DFT results

face-centered cubic ruthenium was studied in PBE, where its c44 equals 245.5 GPa, its Poisson's ratio from the Hill-averaged bulk and shear moduli equals 0.249, its aggregate compressional wave velocity VP equals 6.783 km s⁻¹, its transverse wave speed cT in a polycrystalline solid equals 3.923 km s⁻¹ and its θD^el equals 538.6 K. In experiments on Ru (P63/mmc), the longitudinal speed of sound is 6.78 km/s (single crystal, 295 K), the transverse speed of sound is 3668 m/s (polycrystal, 293 K) and the Debye temperature is 555 K (compiled low-temperature limit). In experiments on Ru (hcp, P63/mmc), the Poisson's ratio is 0.251.
rhombohedral Mo1 S1 Te1 (space group R3m, no. 160) was studied in r2SCAN+rVV10, where its calculated direct band gap equals 1.458 eV.
beta-SbO2 (space group C2/c) (+0.8% uniaxial strain along [001]) was studied in PBEsol, where its volume per atom equals 13 Å³ per atom. In the lab, unstrained SbO2 (C2/c) shows a volume of 12.66 Å³/atom (diffraction).
cubic Ba1 Bi1 Fe1 O6 Sr1 (space group F-43m, no. 216) (+3.6% (001) biaxial strain) was studied in RPBE (remark: not the ground state), where its net spin moment equals 0.3 μ_B/atom.
Within revPBE, hexagonal intermetallic MnNiAl (space group P6_3/mmc, no. 194) (uniaxially strained by +2% along [1-100]) is found to have a density of electronic states g(E) within roughly 0.2 eV on either side of the Fermi level of 0.645 states/eV per atom, a spin polarisation in the vicinity of the Fermi level of -41.51 % and a highest spin moment of any atom of 3.020 μ_B.
rhombohedral In7Te10 (indium telluride) (space group R32, no. 155) (-2.4% (11-20) biaxial strain) was studied in PBEsol, where its volume per atom equals 34 Å³ per atom. In experiments on unstrained In7Te10 (R32), the volume is 35.52 Å³/atom (diffraction).
tetragonal cadmium sulfate (space group I-4, no. 82) was studied in PBE, where its conduction-band effective mass equals 0.66 m_0.
trigonal Al1 Ge2 S5 Sb1 (space group P3m1, no. 156) was studied in HSEsol, where its calculated direct band gap equals 0.967 eV.
Within PBEsol, hexagonal C1 Ge3 (space group P-6m2, no. 187) is found to have a heat of formation of 0.6 eV per atom.
Within GFN1-xTB (tight binding), trigonal InGaAlP3 (indium gallium aluminum phosphide) (space group P3m1, no. 156) is found to have a bulk modulus K of 71 GPa.
Within PBE, monoclinic Ge1 N2 O1 Si1 (space group Cc, no. 9) is found to have a min. O–1NN distance of 1.638 Å and a longest O–X distance (X = first-shell neighbor) of 1.780 Å.
Within MACE-MPA-0 (machine-learned potential), monoclinic ordered Cd0.25Zn0.75O (space group Pm, no. 6) is found to have a volume per atom of 13 Å³ per atom.
Within PBE, hexagonal TiCoSi (titanium cobalt silicide) (space group P-62m, no. 189) (-3.6% (11-20) biaxial strain) is found to have a volume per atom of 12 Å³ per atom.
Within PBE, B2 NiMn is found to have a density of electronic states g(E) within roughly 0.2 eV on either side of the Fermi level of 0.744 states/eV per atom, a mean Fermi velocity ⟨vF⟩ of 3.629 10⁵ m/s, a spin polarisation in the vicinity of the Fermi level of -58.10 % and a highest spin moment of any atom of 3.472 μ_B.
Within PBE, InPb3 (space group Fm-3m) is found to have a volume per atom of 31 Å³ per atom.
orthorhombic As2 Ge1 S1 Te3 (space group Imm2, no. 44) was studied in SevenNet-0 (machine-learned potential) (remark: doubtful: it relaxed to a cell whose proportions differ from the given one's by over 8%), where its heat of formation equals 0.0 eV per atom.
hexagonal Co4AlGe (cobalt aluminum germanide) (space group P-6m2, no. 187) was studied in PW91, where its net spin moment equals 0.5 μ_B/atom.
titanium dioxide-II was studied in r2SCAN, where its calculated band gap equals 3.0 eV. As measured, TiO2 (Pbcn) has an optical gap of 3.18 eV (nanostructure, roughly, taken as an indirect gap, at an unstated temperature, by EELS and diffuse reflectance, on a nanocrystalline powder).
Within r2SCAN, rock-salt cadmium telluride (space group Fm-3m, no. 225) (uniaxially strained by -1.5% along [110]) is found to have a density of 7.112 g/cm^3, an average nearest-neighbor distance of 3.030 Å, a min. Cd–1NN distance of 3.030 Å, a longest Cd–X distance (X = first-shell neighbor) of 3.052 Å and an avg. transverse strain εT of 0.509 %. In experiments on unstrained CdTe (F-43m), the density is 5.9 g/cm³ (298 K).
Within LDA, rhombohedral KCrSe2 (potassium chromium selenide) (space group R-3m, no. 166) is found to have a net spin moment of 0.8 μ_B/atom. Experiment gives it a saturation moment per atom of 0.6825 μB (in a saturating field, 2 K, vibrating-sample magnetometry).
face-centered cubic palladium was studied in PBEsol, where its volume per atom equals 15 Å³ per atom. In experiments on Pd (Fm-3m), the volume is 14.71 Å³/atom (diffraction).
Within PBE, rhombohedral Br1 Cs2 F1 (space group R-3m, no. 166) (lattice parameters set to Cs2FCl values) is found to have a lowest zone-center optical phonon frequency (negative if imaginary) of 49.30 1/cm.
Cu9In2Sn (space group P-3m1) was studied in LDA (VWN), where its calculated band gap equals 0.0 eV.
orthorhombic ordered Na0.5Li0.5FeF3 (space group Amm2, no. 38) (ISPIN = 1) was studied in PBEsol, where its E − EFM (reference started ferromagnetic) equals 1263 meV per Fe atom.